DFT results

At the DFT (PBE) level, cubic BaZrO3 in Pm-3m (at 6 GPa) (remark: without LO-TO splitting) shows a highest optical phonon frequency at Γ of 515 1/cm. Experiment gives BaZrO3 (cubic perovskite, Pm-3m) at ambient pressure a highest zone-centre phonon of 516 cm⁻¹ (single crystal, infrared reflectivity with Kramers-Kronig analysis). According to PET-OMat-S (machine-learned potential), cadmium zinc selenide (CdZn4Se5) in No. 160 has a volume of 24.8 Å³ per atom.